DFT results

| Compound | Symmetry | System | Functional | Remark | Result | experimental value |
|---|---|---|---|---|---|---|
| hexagonal MgYZn4 | P6/mmm | - | optPBE-vdW | - | volume 18.8 Å3/atom | - |
| ScPtCu2 | P4/mmm | at 10 GPa | DFT (PBEsol) | - | volume 13.5 Å3/atom | - |
| tetragonal Pb3Sn2SeTe4 | I4mm | - | DFT (PBEsol) | without LO-TO splitting | ω_max(Γ) 120 cm^-1 | - |
| cubic RbRaF6 | Pm-3 | - | HSE06 hybrid DFT | - | calculated band-gap energy 0.00 eV | - |
| Cu2Sb-type manganese aluminum germanide | P4/nmm | +2% uniaxial strain along [001] | r2SCAN+rVV10 | - | magnetization M 0.79 μ_B/atom | MnAlGe (P4/nmm): net moment 0.567 μB/atom (extrapolated to 0 K, by magnetisation measurements, on a single crystal) |
| orthorhombic scandium disilicide (ScSi2) | Cmcm | - | MACE-MPA-0 (machine-learned potential) | - | lowest q = 0 optical phonon frequency ν_opt (minus sign if imaginary) 155.1 cm^-1 | - |
| cubic ScAgZn2 | Fm-3m | - | DFT (PBEsol) | without LO-TO splitting | ω_max(Γ) 251 cm^-1 | - |
| hexagonal RbCuS | P63/mmc | - | vdW-DF2 | - | formation enthalpy -0.89 eV per atom | - |
| hexagonal gallium iron oxide (FeGaO3) | P63/mmc | - | r2SCAN meta-GGA | not the ground state; without LO-TO splitting | ω_max(Γ) 677 cm^-1 | - |
| AgTaO3 | C2/m | -1.6% biaxial strain in the (010) plane | r2SCAN meta-GGA | - | volume 14.1 Å3/atom | unstrained AgTaO3 (R3c): volume 12.10 Å³/atom (diffraction) |
| Sn2CuIn | P4/mmm | on the lattice of Ag2CuIn | DFT-LDA | - | electronic DOS in a window of about ±0.2 eV centered on the Fermi energy 0.366 states/eV per atom | - |
| trigonal ZrSnS3Se | P3m1 | - | r2SCAN+rVV10 | - | formation enthalpy -1.19 eV per atom | - |
| tetragonal Mg2Y6Ga3Si | I4mm | -1.6% biaxial strain in the (001) plane | rev-vdW-DF2 | - | electronic DOS in a window of about ±0.4 eV centered on the Fermi energy 0.683 states/eV per atom | - |
| NaGaH4 | Cmcm | - | r2SCAN meta-GGA | - | volume 13.0 Å3/atom | volume 13.32 Å³/atom (diffraction) |
| tetragonal HgPbS2 | P-4m2 | at 1.5 GPa | N12 | - | lowest q = 0 optical phonon frequency ν_opt (minus sign if imaginary) 26.45 cm^-1 | - |
| InAlAsSb | Pmmn | - | r2SCAN meta-GGA | - | electronic DOS in a window of about ±0.2 eV centered on the Fermi energy 0.335 states/eV per atom | - |
| Ti4MoWAl6 | C2/m | +1.6% uniaxial strain along [010] | SCAN+rVV10 | - | electronic DOS in a window of about ±0.4 eV centered on the Fermi energy 0.571 states/eV per atom | - |
| monoclinic OsRuP4 | P2/m | - | DFT (PBEsol) | - | lowest q = 0 optical phonon frequency ν_opt (minus sign if imaginary) 174.6 cm^-1 | - |
| rhombohedral Co3NiSi4 | R3 | - | DFT (PBEsol) | - | electronic DOS in a window of about ±0.2 eV centered on the Fermi energy 0.395 states/eV per atom | - |
| BeAg2GeTe4 | I-42m | - | WC | - | calculated band-gap energy 0.00 eV | - |
| rhombohedral Tl4PI | R-3m | on the lattice of Cs4PI | r2SCAN meta-GGA | without LO-TO splitting | ω_max(Γ) 185 cm^-1 | - |
| Sn4CGe3 | P3m1 | - | r2SCAN meta-GGA | - | electronic DOS in a window of about ±0.2 eV centered on the Fermi energy 0.242 states/eV per atom | - |
| orthorhombic Mn2InC2 | Cmmm | - | HSE06 hybrid DFT | not the ground state | electronic DOS in a window of about ±0.2 eV centered on the Fermi energy 0.276 states/eV per atom; spin polarization P close to the Fermi level -7.36 %; maximum spin magnetic moment on a single atom 4.125 μ_B | - |
| orthorhombic Ag3Al | Cmmm | - | DFT (PBEsol) | - | lowest q = 0 optical phonon frequency ν_opt (minus sign if imaginary) 37.79 cm^-1; λ 0.305; electron mean free path λ (300 K) 17.41 nm | - |